First-principles data

r2SCAN run on Y4Ir3TaO14 [No. 166], (10-17)-oriented surface finished: surface energy per unit area = 1.6 J/m²
r2SCAN run on MgRhSn2 [No. 63] finished: B_0 = 94 GPa
PBEsol ΔSCF, scaled to measurement run on CaLuYO4 [No. 62] finished: estimated E_abs (Ce³⁺, lowest 4f→5d) = 2.58 eV
r2SCAN run on LaCu4P3 [No. 129], (102)-oriented surface finished: work function φ = 4.1 eV
r²SCAN+rVV10, against HSE06's band edges run on Cd2RuCl6 [C2/m], interstitial H finished: donor energy level below the bottom of the conduction band = 2.31 eV, acceptor charge transition level referenced to the VBM = 1.64 eV, energy separation between the deepest defect level and the nearest band edge = 1.50 eV, formation energy of H_i⁺ at the VBM = 1.03 eV
r2SCAN run on PbMg8Si7F48 [No. 1] finished: mass density = 3.52 g cm⁻³, energy relative to competing phases = 56 meV per atom, cohesion energy = 4.85 eV/atom
r²SCAN+U run on LiCo15(TeO3)8F16 [P1] finished: shear modulus G = 43 GPa, Young's modulus = 109 GPa
r2SCAN run on Y6ThSe8 [Fm-3m] finished: mass density = 6.09 g cm⁻³, energy relative to competing phases = 41 meV per atom, cohesion energy = 5.42 eV/atom, electronic density of states at the Fermi level N(E_F) = 0.53 per eV per atom
r2SCAN run on Co2FeN3 [No. 44] finished: E_form = 0.0 eV/atom
r²SCAN+U run on Ni3TeO6 [No. 146] finished: mass density = 6.36 g cm⁻³, energy relative to competing phases = -39 meV per atom
r²SCAN+rVV10 run on LiHgGaF6 [No. 163], (10-10)-oriented surface finished: ionization potential (semilocal DFT) = 8.70 eV, semi-local DFT electron affinity (EA) = 5.38 eV
r2SCAN run on W9Au6Si16 [I4/mmm] finished: volume per atom = 14 A^3/atom
r2SCAN run on layered perovskite Sm2Ti2O7 finished: E_form = -3.6 eV/atom
r²SCAN+rVV10 run on Mg2Be6Te7Se [No. 115] finished: shear modulus G = 32 GPa, Young's modulus = 80 GPa
HSE06 run on CaSiN2 [Pca21] finished: net magnetic moment μ = 0.0 Bohr magnetons per atom
r2SCAN run on PbHf4SnN3 [R3m] finished: B_0 = 79 GPa
r2SCAN run on Si3N4 [No. 12] finished: mass density = 2.77 g cm⁻³, energy relative to competing phases = 92 meV per atom, cohesion energy = 5.93 eV/atom; vs experiment: Si3N4 (phase not stated): density = 3.2 g/cm³ (fiber); Si3N4 (α, P31c): cohesive energy = 3993.2 kJ/mol, or 5.9124 eV per atom
r2SCAN run on Ni4In3SnO12 [No. 146] finished: B_0 = 179 GPa
r²SCAN+rVV10 run on TiGeSb6Te12 [No. 156] finished: volume per atom = 33 A^3/atom
r²SCAN+rVV10 run on MoHg7As7P6 [R3] finished: mass density = 7.31 g cm⁻³, energy relative to competing phases = 234 meV per atom, cohesion energy = 2.43 eV/atom
HSE06 run on LiCrSiO4 [Pnma] finished: calculated band gap = 4.5 eV
r2SCAN run on WRe2Rh3 [No. 51] finished: signed spin polarisation of the current (majority +, minority −) = 0.00 %, minimum directional plasma frequency = 4.67 eV, maximum plasma frequency over all directions = 5.88 eV, ρλ product = 10.3 10⁻¹⁶ Ω m², product of bulk resistivity and mean free path along the most favourable axis = 9.0 10⁻¹⁶ Ω m², (ρλ)_max (worst axis) = 14.0 10⁻¹⁶ Ω m²
derived from HSE06, and from the study of self-trapping (r²SCAN+rVV10, with the carrier's self-interaction removed) run on Na2S·5H2O [No. 63] finished: calculated E_g − STH level depth = 3.14 eV
r2SCAN run on Ag23PbCdO4(PO4)7 [No. 1], (-111)-oriented surface (remark: may be polar) finished: surface energy per unit area = 0.5 J/m²
vdW-DF3-opt2 run on PbSnSeS [No. 8] finished: exfoliation energy (E_exf) = 30.6 meV Å⁻²
HSE06 run on BaCu2Se2 [No. 62] finished: calculated band gap = 1.7 eV; vs experiment: band gap = 1.63 eV (diffuse reflectance)
r2SCAN run on rock salt MgSe [No. 225] finished: calculated minimum direct energy gap = 3.43 eV; vs experiment: MgSe (zincblende, F-43m): band gap = 4.0 eV
r2SCAN run on V5Si3 [No. 140], (112)-oriented surface finished: surface energy per unit area = 2.6 J/m²
r2SCAN run on CsPd3Rh3Te12 [No. 162], (0001)-oriented surface, slab: large finished: OH adsorption energy (r2SCAN) = 0.52 eV, OOH adsorption energy (r2SCAN) = 3.64 eV, OH adsorption energy minus OOH adsorption energy with the r2SCAN meta-GGA functional = -3.12 eV
r2SCAN run on C14 Mo2Co3Si finished: mass density = 9.23 g cm⁻³, energy relative to competing phases = 28 meV per atom, cohesion energy = 5.20 eV/atom, electronic density of states at the Fermi level N(E_F) = 1.00 per eV per atom
the study of a defect (r²SCAN+rVV10, against HSE06's band edges) run on AgCu2NbTe4 [No. 111], H interstitial finished: defect formation energy at mid-gap under the most favorable growth conditions = 1.92 eV
r2SCAN run on LuNi [No. 221] finished: mean formation energy of a set of vacancies = 1.43 eV